{"formula": "Al4Ba", "sg": "I4/mmm, tetragonal", "xc": "PBE", "cell volume per atom [Å³/atom]": 24}
{"formula": "ZnMgO2", "sg": "Cm, monoclinic", "case": "+1% biaxial strain in the (100) plane", "xc": "r²SCAN", "cell volume per atom [Å³/atom]": 12}
{"formula": "polar orthorhombic HfO2", "sg": "Pca2_1, orthorhombic", "xc": "SCAN", "cell volume per atom [Å³/atom]": 11, "lab value": "HfO2 (P21/c): volume = 11.53 Å³/atom (diffraction)"}
{"formula": "VIn2PO8", "sg": "Amm2, orthorhombic", "case": "+1.2% biaxial strain in the (001) plane", "xc": "PBEsol", "cell volume per atom [Å³/atom]": 13}
{"formula": "SiGe", "sg": "Cc, monoclinic", "case": "-1% biaxial strain in the (010) plane", "xc": "PBEsol", "cell volume per atom [Å³/atom]": 21}
{"formula": "MoOF2", "sg": "P4/mmm, tetragonal", "case": "at 3 GPa", "xc": "MACE-MPA-0 (machine-learned potential)", "cell volume per atom [Å³/atom]": 17}
{"formula": "YCuCoP2", "sg": "I-4m2", "case": "-1.5% uniaxial strain along [001]", "xc": "LDA", "cell volume per atom [Å³/atom]": 14}
{"formula": "AlGaAs2", "sg": "R3m, rhombohedral", "case": "-1.6% biaxial strain in the (0001) plane", "xc": "GFN1-xTB (tight binding)", "cell volume per atom [Å³/atom]": 22}
{"formula": "Cd2SSe", "sg": "R3m, rhombohedral", "case": "+1.5% biaxial strain in the (0001) plane", "xc": "vdW-DF", "cell volume per atom [Å³/atom]": 30}
{"formula": "cubic AlLaO3", "sg": "Pm-3m, cubic", "case": "+2.25% biaxial strain in the (001) plane", "xc": "MACE-MPA-0+D3(BJ) (machine-learned potential)", "cell volume per atom [Å³/atom]": 11, "lab value": "unstrained AlLaO3 (Pm-3m): volume = 11.11 Å³/atom (diffraction)"}
{"formula": "Hf3Ge3N8", "sg": "R3", "xc": "PBE", "cell volume per atom [Å³/atom]": 14}
{"formula": "FeLa2NaO6", "sg": "R-3, rhombohedral", "xc": "r²SCAN", "cell volume per atom [Å³/atom]": 12}